Task: estimate the B1WC result for t-VLaO4.
Answer: calculated band gap 4.4 eV
When VLaO4 (monoclinic monazite, P21/c) is measured, the band gap is 3.5 eV (powder).

Q: What does HSE12s+SOC give for BaAu2Ni (R-3m)?
A: The volume is 25 Å³/atom.

Q: What does HSE06 hybrid DFT give for Ag3Cu3Mo2 (No. 38) (keeping the Mo2Ru3Ag3 lattice)?
A: The calculated band gap is 0.0 eV.

Q: What does TM give for RuTiSr2O6 (No. 225) (remark: doubtful: the cell and its end members may not have kept one structure)?
A: The energy of mixing from SrTiO3 and SrRuO3 in the Pm-3m structure is -29.28 meV/atom.

Task: estimate the MACE-MPA-0 (machine-learned potential) result for PdCoZr4 (No. 123) (keeping the Ti4CoPd lattice) (remark: without LO-TO splitting).
Answer: highest zone-center phonon frequency 281 cm-1

Task: estimate the PBEsol+DMFT result for VNi (No. 221).
Answer: largest lasting moment of a d shell in the paramagnet 0.984 μB, largest instantaneous moment of a d shell 2.162 μB and mass enhancement of the quasiparticles 1.915

Task: estimate the MACE-MPA-0 (machine-learned potential) result for BiAuOSe (Cmme).
Answer: volume 20 Å³/atom

Task: estimate the HSE06 hybrid DFT result for MgZr4Zn (P4/mmm).
Answer: calculated band gap 0.0 eV

Q: What does DFT (PBEsol) give for Mg6IrRh2 (P-3m1)?
A: The elastic constant C33 is 155.3 GPa, the elastic constant C44 is 39.18 GPa, the Poisson's ratio (Hill average) is 0.280, the longitudinal speed of sound in a polycrystal is 4.908 km/s, the transverse speed of sound in a polycrystal is 2.714 km/s and the elastic Debye temperature is 354.4 K.

Q: What does DFT-LDA give for MgNiY2 (No. 123)?
A: The density of states within about 0.2 eV of the Fermi level is 0.711 states/eV per atom.

Task: estimate the DFT (PBEsol) result for TiSc2CaO6 (No. 148).
Answer: mean electron effective mass 3.07 m_e

Task: estimate the PBEsol on HSE06 bands + SOC result for ordered Sn0.125Ge0.25Si0.625 (No. 111).
Answer: hole mobility at 300 K (mean over directions) 2010 cm²/(V s), hole mobility at 300 K (in the basal plane) 1884 cm²/(V s), hole mobility at 300 K (along c) 2264 cm²/(V s), hole mobility at 300 K (along the stress) 2264 cm²/(V s) and hole mobility at 300 K (across the stress, on average) 1884 cm²/(V s)

Task: estimate the r2SCAN meta-GGA result for AlTi2 (No. 63) (keeping the V2Al lattice).
Answer: mean distance to the nearest neighbour 2.598 Å and mean distance from the Ti site to its first shell of neighbours 2.730 Å

Q: What does r2SCAN0 give for AgCuIn2S2Te2 (C2)?
A: The volume is 27 Å³/atom.

Task: estimate the SG4 result for HgB2C8As8 (No. 164).
Answer: calculated smallest direct gap 0.514 eV

Task: estimate the HISS result for TiS (No. 194) (under biaxial strain of -1.6% in the (10-10) plane) (remark: doubtful: the average over energy may be far from the value at the Fermi level itself, and can even change the other way).
Answer: density of states within about 0.2 eV of the Fermi level 0.305 states/eV per atom